## Pd$_7$V$_2$Te$_2$ [Amm2, no. 38]
PBEsol results
volume per atom: 16.9 Å³ per atom

## Ni2In-type calcium difluoride
r2SCAN results
volume per atom: 12.0 Å³ per atom
experimental value: CaF2 (Fm-3m): volume = 13.59 Å³/atom (diffraction)

## WSi$_2$O$_7$ [P2$_1$, no. 4]
r2SCAN+rVV10 results
volume per atom: 12.6 Å³ per atom

## LuFe2CrO6 [R3]
r2SCAN results
volume per atom: 10.8 Å³ per atom

## TiRhYO$_5$ [P2$_1$, no. 4]
r2SCAN results
volume per atom: 11.6 Å³ per atom

## Ca7Cd25Al16As16S32 [R3m]
r2SCAN+rVV10 results
volume per atom: 23.1 Å³ per atom

## CuCoCr2Te6 [P-4m2]
r2SCAN+rVV10 results
volume per atom: 24.5 Å³ per atom

## AgScC [I4mm, no. 107]
r2SCAN results
volume per atom: 14.7 Å³ per atom